| formula | symmetry | case | measured | method | remark | highest zone-center phonon frequency [cm⁻¹] |
|---|---|---|---|---|---|---|
| HfMn2Sb2 | I4/mmm | - | - | HSEsol | without LO-TO splitting | 264 |
| orthorhombic BaSrTi2O6 | Pmm2 | - | - | rigid-ion Morse (force field) | doubtful; without LO-TO splitting | 714 |
| trigonal BaSnV2O8 | P-3m1 | - | - | GGA-PBEsol | without LO-TO splitting | 971 |
| tetragonal Ti2FeIr2PdTl2 | P-4m2 | - | - | GGA-PBEsol | without LO-TO splitting | 253 |
| cubic NiRhTe | F-43m | - | - | GGA-PBEsol | without LO-TO splitting | 229 |
| trigonal Sr3As2 | P-3m1 | - | - | r2SCAN meta-GGA | doubtful: it relaxed to a cell whose proportions differ from the given one's by over 8%; without LO-TO splitting | 167 |
| Ni8N | Fm-3m | - | - | MACE-MPA-0 (machine-learned potential) | without LO-TO splitting | 574 |
| SnSi5N8 | I-4 | - | - | GGA-PBEsol | without LO-TO splitting | 977 |
| tetragonal AuAlS2 | I-42d | - | - | r2SCAN meta-GGA | without LO-TO splitting | 444 |
| FeVO4 | Cmmm | - | - | PET-OMat-S (machine-learned potential) | without LO-TO splitting | 729 |
| tetragonal UAg2Ge2 | I4/mmm | - | - | SevenNet-0 (machine-learned potential) | without LO-TO splitting | 277 |
| rock-salt TaC | Fm-3m | +1.6% equibiaxial strain in (001), other strain components zero | - | GGA-PBEsol | without LO-TO splitting | 559 |
| orthorhombic Zr3B4 | Immm | - | - | PET-OMat-S (machine-learned potential) | without LO-TO splitting | 677 |
| Y3Tl | Pm-3m | - | - | GGA-PBEsol | without LO-TO splitting | 173 |
| tetragonal MnPd2Co | I4/mmm | - | - | SevenNet-l3i5 (machine-learned potential) | without LO-TO splitting | 194 |
| rhombohedral La3Pt7Pd2 | R-3m | - | - | PET-OMat-S (machine-learned potential) | without LO-TO splitting | 209 |
| orthorhombic ZnZrO3 | Pnma | - | - | rigid-ion Morse (force field) | without LO-TO splitting | 853 |
| rhombohedral ZnSiO3 | R-3c | - | - | GGA-PBEsol | without LO-TO splitting | 817 |
| cubic Ir7Zn | Fm-3m | - | - | GGA-PBEsol | without LO-TO splitting | 217 |
| Ru4Si3Ge | R3 | - | - | MACE-MPA-0 (machine-learned potential) | without LO-TO splitting | 416 |
| tetragonal Lu2AsO2 | I4/mmm | - | - | SevenNet-0 (machine-learned potential) | without LO-TO splitting | 545 |
| orthorhombic TiRuAl | Amm2 | - | - | PET-OMAD-S (machine-learned potential) | without LO-TO splitting | 498 |
| rhombohedral Ni3AgCu2Au2 | R3m | - | - | MACE-MPA-0 (machine-learned potential) | without LO-TO splitting | 199 |
| trigonal Nb3Mn5Co3Al | P3m1 | - | - | PET-OMat-S (machine-learned potential) | without LO-TO splitting | 351 |
| Sc4Bi3Se | Cmmm | - | - | PET-OMAD-S (machine-learned potential) | without LO-TO splitting | 242 |
| tetragonal Hf7Mo | P4/mmm | - | - | SevenNet-0 (machine-learned potential) | without LO-TO splitting | 144 |
| cubic Nb4Mn4Ni4Zn3Ga | P-43m | - | - | GGA-PBEsol | without LO-TO splitting | 261 |
| BaSrLaNbO6 | Cm | - | - | SevenNet-0 (machine-learned potential) | without LO-TO splitting | 712 |
| tetragonal Sr2Ag2NiO2Se2 | I4/mmm | - | - | MACE-MPA-0 (machine-learned potential) | without LO-TO splitting | 469 |
| trigonal ScAgS2 | P3m1 | - | - | MACE-MPA-0 (machine-learned potential) | without LO-TO splitting | 347 |
| tetragonal SiO2 | I4_1/amd | - | SiO2 (P42/mnm): highest zone-centre phonon = 966.2 cm⁻¹ (Raman) | GGA-PBEsol | without LO-TO splitting | 1233 |
| trigonal ScAgO2 | P3m1 | - | - | MACE-MPA-0 (machine-learned potential) | without LO-TO splitting | 545 |